Q: What does TPSS give for GeSc2Se2Te2 (P1) (remark: doubtful: it includes the strain energy of another functional's geometry)?
A: The configurational energy (Imm2 ordering taken as zero) is 28.92 meV per atom.

Q: What does PBE give for Hg4S3Se (P3m1)?
A: The mean atomic volume is 28.0 A^3/atom.

Q: What does PBE give for Mo4ZrHfN6 (P3m1)?
A: The theoretical VBM–CBM gap is 0.00 eV.

Q: What does PBE give for Ti2ZrHfO8 (C2/m)?
A: The length of lattice vector a is 9.500 angstrom, the b-axis lattice constant is 6.241 angstrom, the cell length c is 4.751 angstrom, the density ρ is 5.818 g/cm^3, the mean distance to the closest neighbouring atom is 2.001 angstrom and the lattice angle β of the conventional cell is 90.56 degrees.

Q: What does PBEsol give for K2TaNbO6 (P4/mmm) (+1.2% shear strain between [100] and [001]) (remark: without LO-TO splitting)?
A: The maximum zone-center phonon frequency (no LO-TO splitting) is 819 cm⁻¹.

Q: What does PET-MAD-S 1.6 (machine-learned potential) give for Cu2Mg (Fd-3m)?
A: The enthalpy of formation is -0.14 eV atom⁻¹.
As measured, Cu2Mg (Fd-3m) has a formation enthalpy of -33.55 kJ/mol (calorimetry).

Q: What does PBE give for GeSiO4 (Imm2) (at a pressure of 5 GPa)?
A: The theoretical lowest direct band-gap energy E_dir is 4.081 eV.

Q: What does PBE give for Ta3ZrSi2 (Pmc21)?
A: The mean atomic volume is 16.9 A^3/atom.